First-principles data

[HISS] Ge3Sn3Se2Te4 [C2/m, monoclinic]: computed energy gap = 0.4 eV
[MACE-MPA-0+D3(BJ) (machine-learned potential)] Mg2Cd5S7 [R3m]: mean atomic volume = 24 Å³ per atom
[HSE] InP [I4/m]: near-Fermi-level density of states (DOS, window half-width ≈ 0.2 eV) = 0.397 states/eV per atom
[PBEsol+U] SrIrO6I [P312]: harmonic average of the effective mass of holes over crystal directions = 1.898 mₑ
[r²SCAN] monoclinic hafnium dioxide [P2_1/c, monoclinic], +2% uniaxial strain along [001]: computed smallest direct gap = 4.708 eV; vs expt.: unstrained HfO2 (monoclinic, P21/c): smallest direct gap = 5.61 eV (powder, 300 K, diffuse reflectance)
[HSE] manganese disilicide [P6_222, hexagonal]: computed energy gap = 0.0 eV
[HSE] Li3F2Cl [P-3m1, trigonal]: computed smallest direct gap = 6.125 eV
[PET-OMat-S (machine-learned potential)] CaMg2Cd2 [I4/mmm, tetragonal]: mean atomic volume = 26 Å³ per atom
[GGA-PBEsol] KVCl6 [R-3, rhombohedral]: elastic constant C33 = 28.36 GPa, elastic constant C44 = 7.72 GPa, VRH Poisson's ratio = 0.320, longitudinal sound speed in the polycrystalline material = 2.674 km s⁻¹, transverse elastic wave velocity in the polycrystal = 1.375 km s⁻¹, Θ_D (elastic) = 157.8 K
[PET-OMat-S (machine-learned potential)] K2PbO3 [Cmc21]: mean atomic volume = 19 Å³ per atom; vs expt.: K2PbO3 (P63/mcm): volume = 15.87 Å³/atom (diffraction)
[GGA-PBEsol] Cs2NaTaSe4 [I-42m]: electron band mass = 0.75 mₑ
[DFT-LDA] NbCu [P4/mmm, tetragonal]: near-Fermi-level density of states (DOS, window half-width ≈ 0.2 eV) = 0.808 states/eV per atom, mean magnitude of the group velocity on the Fermi surface = 5.596 10⁵ m/s, Voigt–Reuss–Hill shear modulus = 60.60 GPa, Young's modulus (Voigt–Reuss–Hill average) = 164.7 GPa, elastic constant C11 = 277.3 GPa, elastic constant C12 = 154.2 GPa
[rMS-RPBEl] Mo2ZrN [Cmmm, orthorhombic], on the lattice of Hf2ZrN: near-Fermi-level density of states (DOS, window half-width ≈ 0.2 eV) = 0.995 states/eV per atom, mean magnitude of the group velocity on the Fermi surface = 2.797 10⁵ m/s
[r²SCAN] Mg2CdZnSe4 [P-4m2, tetragonal], +2% biaxial strain in the (110) plane, other dimensions held: static dielectric constant = 9
[r²SCAN] Y2TeSeF2 [C2/m]: mean atomic volume = 23 Å³ per atom
[MACE-MPA-0 (machine-learned potential)] Cs3SO4H [P-43m, cubic]: heat of formation = -1.6 eV per atom